Simulation summary

Al3B2P3N2 (R3m, no. 160) was studied in BLYP, where its mean density of states in a window of roughly ±0.2 eV centred on EF equals 0.102 states/eV per atom.
Cu3Ir4Pb2 (P-3m1, no. 164) was studied in rVV10, where its calculated bandgap equals 0.00 eV.
Li2PbSe3 (Imm2) was studied in SG4, where its softest optical mode frequency at q = 0 (negative if unstable) equals 32.16 1/cm.
Within GGA-PBEsol, LaWN3 (lanthanum tungsten nitride) (Cmcm, no. 63) is found to have an average electron effective mass of 1.01 m_0.
Within GGA-PBEsol, Mo3CuAl2 (P2/m, no. 10) is found to have a calculated bandgap of 0.00 eV.
Li2SiSe3 (Cc, no. 9) (at the lattice parameters of Li2SiS3) was studied in r2SCAN+D3(BJ)-ATM, where its one-third of the trace of the high-frequency dielectric tensor equals 5.134 and its long-wavelength refractive index n∞ averaged over polarisation directions equals 2.266.
RuPtGaAl (F-43m, no. 216) was studied in N12, where its cell volume per atom equals 13.7 Å3/atom.
Within MACE-MPA-0 (machine-learned potential), Sr2Sb2O2S3 (C2/m, no. 12) (+1.2% (001) biaxial strain) is found to have a cell volume per atom of 22.9 Å3/atom.
Au2AgPd2Sn (P-4m2, no. 115) was studied in r²SCAN, where its enthalpy of formation equals -0.01 eV atom⁻¹.
Al4TeSeS2 (R3m, no. 160) was studied in GW (G0W0@r2SCAN), where its calculated bandgap equals 1.67 eV.
Within PET-MAD-S 1.6 (machine-learned potential), Y10PN (P2/m, no. 10) is found to have a polycrystalline shear wave velocity of 2.274 km s⁻¹ and a ΘD (elastic) of 244.2 K.
Sc3C2 (P-3m1, no. 164) was studied in r²SCAN (remark: without LO-TO splitting), where its highest phonon wavenumber at q = 0 (without LO–TO splitting) equals 614 1/cm.
Within mBEEF, VPd2Ag (P4/mmm, no. 123) is found to have a mean density of states in a window of roughly ±0.2 eV centred on EF of 0.856 states/eV per atom and a mean Fermi velocity ⟨vF⟩ of 3.862 10⁵ m/s.
Na2HgTe2 (I4/mmm) was studied in N12 (remark: without LO-TO splitting), where its highest phonon wavenumber at q = 0 (without LO–TO splitting) equals 202 1/cm.
Mg2GeO4 (magnesium orthogermanate) (Cmc21, no. 36) (under an applied pressure of 5 GPa) was studied in GGA-PBEsol, where its cell volume per atom equals 9.2 Å3/atom. In experiments on Mg2GeO4 (Fd-3m) at ambient pressure, the volume is 10.01 Å³/atom (diffraction).
Within r2SCAN+D3(BJ)-ATM+SOC, GaOCl (gallium oxychloride) (P21/m, no. 11) is found to have a cell volume per atom of 18.3 Å3/atom.